DFT results

dhcp silver, -1.5% biaxial strain in the (0001) plane by GGA-PBE -> volume 17.5 Å³/atom; vs experimental value: unstrained Ag (P63/mmc): volume 18.04 Å³/atom (diffraction)
zinc-blende GaAs (F-43m) by Tersoff (force field) -> volume 22.6 Å³/atom; vs experimental value: volume 22.59 Å³/atom (diffraction)